formula & symmetry & case & method & remark & result & experimental value \\
\hline
tetragonal K3H2F & I4/mmm, tetragonal & - & DFT-r2SCAN & - & lattice constant a 3.896 Å; lattice constant c 16.55 Å; density 1.829 g/cm³; mean distance to the nearest neighbour 2.712 Å; mean distance from K to its 6 nearest neighbours 2.756 Å & - \\
trigonal ordered Si0.5Ge0.5 & P3m1, trigonal & pressurized to 3 GPa & DFT-r2SCAN & - & volume 20.6 Å³/atom & - \\
tetragonal CuTaTi & P4/nmm, tetragonal & pressurized to 9 GPa & GAM & - & volume 15.1 Å³/atom & - \\
monoclinic NbMoVS6 & Cm, monoclinic & ε_biax = -1% in the (001) plane & r2SCAN+D3(BJ) & - & calculated band gap 0.00 eV & - \\
orthorhombic Ru4Sr2Si3Ge & Amm2, orthorhombic & pressurized to 2.5 GPa & PBEsol+DMFT & - & largest lasting moment of a d shell in the paramagnet 0.053 μB; largest instantaneous moment of a d shell 1.401 μB; mass enhancement of the quasiparticles 1.093 & - \\
Na4Be4AsP3 & I4mm & at 6 GPa & DFT-PBEsol & without LO-TO splitting & highest zone-center phonon frequency 617 cm-1 & - \\
orthorhombic InS & Pnnm, orthorhombic & ε_biax = +1% in the (100) plane & RS-DDH & - & calculated smallest direct gap 2.387 eV & unstrained InS (Pnnm): smallest direct gap = 2.45 eV (single crystal, 290 K, electroreflectance) \\
orthorhombic Ti2ScN2 & Immm, orthorhombic & - & optB86b-vdW & doubtful: it includes the strain energy of another functional's geometry & formation energy -1.71 eV/atom & - \\
BaLaTe2 & C2/m & - & DFT-PBEsol & - & calculated band gap 0.00 eV & - \\
cubic Ir7Fe & Fm-3m, cubic & - & HISS & not the ground state & spin polarisation near the Fermi level 6.05 %; largest spin moment on one atom 3.799 μB & - \\
Heusler InFeCo2 & - & - & SevenNet-0 (machine-learned potential) & without LO-TO splitting & highest zone-center phonon frequency 214 cm-1 & - \\
monoclinic ordered Mg0.75Hg0.25O & C2/m, monoclinic & - & DFT-PBEsol & - & hole mass (harmonic mean over directions) 1.199 m_e; shear modulus (Hill average) 61.02 GPa; Young's modulus (Hill average) 160.4 GPa; Poisson's ratio (Hill average) 0.314; longitudinal speed of sound in a polycrystal 5.859 km/s & - \\